Calculated properties

cubic Ge5C3 (P-43m) by PET-OMAD-S (machine-learned potential) => longitudinal speed of sound in a polycrystal 6.563 km/s, transverse speed of sound in a polycrystal 3.896 km/s, elastic Debye temperature 529.0 K
cubic TiCuAl (F-43m) by PBEsol => longitudinal speed of sound in a polycrystal 6.503 km/s, transverse speed of sound in a polycrystal 3.624 km/s, elastic Debye temperature 478.6 K
rock-salt LiBr (Fm-3m) by LDA => longitudinal speed of sound in a polycrystal 4.039 km/s, transverse speed of sound in a polycrystal 2.390 km/s, elastic Debye temperature 297.0 K; vs experimental value: longitudinal speed of sound 3.62 km/s (298 K), transverse speed of sound 2.072 km/s (isotropic speed), Debye temperature 250.6 K (rock salt, 295 K, from elastic constants, Hill average of room-temperature elastic constants)
orthorhombic HfTiN (Pmn21) by PBEsol => longitudinal speed of sound in a polycrystal 5.982 km/s, transverse speed of sound in a polycrystal 3.351 km/s, elastic Debye temperature 465.6 K
Y2CdHg (P4/mmm) by PBEsol => longitudinal speed of sound in a polycrystal 3.599 km/s, transverse speed of sound in a polycrystal 1.844 km/s, elastic Debye temperature 210.8 K
rhombohedral zinc silicon nitride (R-3m), ε_biax = -1.6% in the (0001) plane by PBEsol => longitudinal speed of sound in a polycrystal 8.766 km/s, transverse speed of sound in a polycrystal 4.776 km/s, elastic Debye temperature 782.9 K
rock-salt SnTe (Fm-3m), at 3 GPa by PBEsol => longitudinal speed of sound in a polycrystal 3.899 km/s, transverse speed of sound in a polycrystal 2.203 km/s, elastic Debye temperature 236.5 K; vs experimental value: SnTe (Fm-3m) at ambient pressure: longitudinal speed of sound 3250 m/s (ultrasonic pulse echo), transverse speed of sound 1750 m/s (ultrasonic pulse echo); SnTe (cubic, Fm-3m) at ambient pressure: Debye temperature 140 K
ZrOs (Pm-3m) by PET-OMAD-S (machine-learned potential) => longitudinal speed of sound in a polycrystal 4.922 km/s, transverse speed of sound in a polycrystal 2.619 km/s, elastic Debye temperature 338.0 K
MgCu2-type SrAl2 (Fd-3m) by PET-OMAD-S (machine-learned potential) => longitudinal speed of sound in a polycrystal 5.323 km/s, transverse speed of sound in a polycrystal 3.235 km/s, elastic Debye temperature 374.6 K
cubic Laves phase LaIr2 by PBEsol => longitudinal speed of sound in a polycrystal 4.340 km/s, transverse speed of sound in a polycrystal 2.163 km/s, elastic Debye temperature 272.8 K
rock-salt rubidium bromide by PBEsol => longitudinal speed of sound in a polycrystal 2.602 km/s, transverse speed of sound in a polycrystal 1.424 km/s, elastic Debye temperature 138.2 K; vs experimental value: longitudinal speed of sound 2.58 km/s (298 K), transverse speed of sound 1.37 km/s (B1, polycrystal), Debye temperature 131 K (calorimetric, low-temperature limit)
half-Heusler HfPtGe (F-43m), ε_biax = +1% in the (110) plane by PBEsol => longitudinal speed of sound in a polycrystal 4.338 km/s, transverse speed of sound in a polycrystal 2.235 km/s, elastic Debye temperature 278.1 K
zinc-blende beryllium sulfide, uniaxial [110] strain of +1% by PBEsol => longitudinal speed of sound in a polycrystal 8.742 km/s, transverse speed of sound in a polycrystal 5.239 km/s, elastic Debye temperature 712.2 K
C15 Au2Bi, at a pressure of 2 GPa by PET-OMAD-S (machine-learned potential) => longitudinal speed of sound in a polycrystal 3.212 km/s, transverse speed of sound in a polycrystal 1.316 km/s, elastic Debye temperature 162.0 K; vs experimental value: Au2Bi (cubic Laves phase, Fd-3m) at ambient pressure: Debye temperature 153 K (single crystal, calorimetric, low-temperature heat capacity)
cubic Li8SeS3 (Pm-3m) by PBEsol => longitudinal speed of sound in a polycrystal 6.361 km/s, transverse speed of sound in a polycrystal 3.945 km/s, elastic Debye temperature 517.5 K
cubic SrCa3Te4 (Pm-3m) by PBEsol => longitudinal speed of sound in a polycrystal 3.953 km/s, transverse speed of sound in a polycrystal 2.305 km/s, elastic Debye temperature 238.6 K
cubic Mg3ZnSe4 (P-43m) by PBEsol => longitudinal speed of sound in a polycrystal 4.457 km/s, transverse speed of sound in a polycrystal 2.136 km/s, elastic Debye temperature 244.0 K
calcium oxide, at a pressure of 4 GPa by PET-OMAD-S (machine-learned potential) => longitudinal speed of sound in a polycrystal 8.161 km/s, transverse speed of sound in a polycrystal 4.810 km/s, elastic Debye temperature 673.4 K; vs experimental value: CaO (Fm-3m) at ambient pressure: transverse speed of sound 4.905 km/s (300 K, isotropic average from elastic moduli), Debye temperature 648 K (from elastic constants at 80-270 K); CaO (rock salt, Fm-3m) at ambient pressure: longitudinal speed of sound 8.155 km/s (298 K, Hill average of single-crystal constants, ultrasonic pulse)
half-Heusler yttrium platinum antimonide by PET-OMAD-S (machine-learned potential) => longitudinal speed of sound in a polycrystal 4.250 km/s, transverse speed of sound in a polycrystal 2.329 km/s, elastic Debye temperature 271.0 K; vs experimental value: longitudinal speed of sound 4.409 km/s (polycrystal, 92.4% dense, ultrasonic pulse echo), transverse speed of sound 2.512 km/s (polycrystal, 92.4% dense, ultrasonic pulse echo), Debye temperature 283 K (polycrystal, 92.4% dense, from elastic constants, from ultrasonic pulse-echo speeds of sound)
AuCu3-type ScPd3 by PET-OMAD-S (machine-learned potential) => longitudinal speed of sound in a polycrystal 4.830 km/s, transverse speed of sound in a polycrystal 2.513 km/s, elastic Debye temperature 336.7 K
rock-salt YSe (Fm-3m) by PET-OMAD-S (machine-learned potential) => longitudinal speed of sound in a polycrystal 4.246 km/s, transverse speed of sound in a polycrystal 1.996 km/s, elastic Debye temperature 235.1 K
half-Heusler ZrCoBi by PET-OMAD-S (machine-learned potential) => longitudinal speed of sound in a polycrystal 4.519 km/s, transverse speed of sound in a polycrystal 2.530 km/s, elastic Debye temperature 312.7 K; vs experimental value: longitudinal speed of sound 4.613 km/s (polycrystal, 295 K, ultrasonic speeds of sound), transverse speed of sound 2.558 km/s (polycrystal, 295 K, ultrasonic speeds of sound), Debye temperature 314 K (polycrystal, 295 K, from elastic constants, ultrasonic speeds of sound)
Cs3RbF4 (Pm-3m) by LDA => longitudinal speed of sound in a polycrystal 3.237 km/s, transverse speed of sound in a polycrystal 1.614 km/s, elastic Debye temperature 188.0 K
L12 LaSn3 (Pm-3m) by PBEsol => longitudinal speed of sound in a polycrystal 3.721 km/s, transverse speed of sound in a polycrystal 2.056 km/s, elastic Debye temperature 228.8 K; vs experimental value: Debye temperature 205 K (calorimetric, experimental value quoted from Bucher et al.)